orthorhombic Zr<sub>2</sub>TiCo<sub>2</sub>Si<sub>3</sub> [Cmc2<sub>1</sub>] by DFT (PBEsol) → formation energy from the elements -0.91 eV per atom
MnMo3Ga4 [P4/mmm] by PET-OMat-S (machine-learned potential) (remark: not the ground state) → polycrystalline shear modulus in the Voigt-Reuss-Hill approximation 41.21 GPa, isotropic Young's modulus in the Voigt–Reuss–Hill (VRH) scheme 112.3 GPa, elastic constant C<sub>11</sub> 154.7 GPa, elastic constant C<sub>12</sub> 136.4 GPa, elastic constant C<sub>13</sub> 96.86 GPa, elastic constant C<sub>33</sub> 264.2 GPa
Hg5ZnS4TeSe [Pm], at 1 GPa by DFT (r2SCAN) → unit-cell parameter a 5.982 angstrom, b-axis lattice constant 4.184 angstrom, cell parameter along the c axis 12.70 angstrom, theoretical density 7.333 g cm⁻³, avg. NN distance r<sub>NN</sub> 2.521 angstrom, min. Se–1NN distance 2.427 angstrom
α-MnMoO4-type CrVO<sub>4</sub>, at 4.5 gigapascals by DFT (PBEsol) → net magnetic moment μ 0.50 μ_B/atom
hexagonal Nb<sub>3</sub>MoN<sub>4</sub> [P-6m2], under biaxial strain of +1.5% in the (0001) plane, other dimensions fixed by DFT (PBEsol) → DOS near E<sub>F</sub> (about ±0.2 eV) 0.297 states/eV per atom, strain energy per atom 11.15 meV atom⁻¹, direction-averaged in-plane stress σ<sub>ip</sub> (positive for tension) 11.85 GPa
trigonal BePb<sub>5</sub>S<sub>4</sub>Te<sub>2</sub> [P3m1] by DFT (LDA) → calculated smallest valence-to-conduction band gap at the same k-point 1.010 eV
monoclinic Fe<sub>2</sub>P<sub>2</sub>O<sub>7</sub> [C2/m] by MACE-MPA-0 (machine-learned potential) (remark: doubtful: it relaxed to a cell whose proportions differ from the given one's by over 8%) → cell volume per atom 11.5 Å³ per atom; vs experiment: Fe2P2O7 (P21/c): volume = 11.11 Å³/atom (298 K, diffraction)
monoclinic HfTi<sub>3</sub>Se<sub>8</sub> [C2/m], +1.5% (001) biaxial strain by DFT (r2SCAN) (remark: doubtful: the average over energy may be far from the value at the Fermi level itself, and can even change the other way) → DOS near E<sub>F</sub> (about ±0.4 eV) 0.211 states/eV per atom
CoSb2-type IrN<sub>2</sub>, -2.25% (100) biaxial strain by hybrid DFT (HSE06) → calculated band gap 1.10 eV
La2CuP2O [C2/m], -0.5% biaxial strain in the (001) plane by DFT (r2SCAN) → unit-cell parameter a 15.03 angstrom, b-axis lattice constant 4.131 angstrom, cell parameter along the c axis 10.03 angstrom, theoretical density 5.804 g cm⁻³, avg. NN distance r<sub>NN</sub> 2.330 angstrom, min. P–1NN distance 2.216 angstrom
hexagonal BaTiSe<sub>3</sub> [P6<sub>3</sub>/mmc], uniaxial strain ∥ [0001]: +1% by DFT (PBEsol) (remark: doubtful) → DOS near E<sub>F</sub> (about ±0.2 eV) 0.350 states/eV per atom
cubic GaSe [Fm-3m] by DFT (PBEsol) → formation energy from the elements -0.39 eV per atom; vs experiment: GaSe (phase not stated): formation enthalpy = -161.2 kJ/mol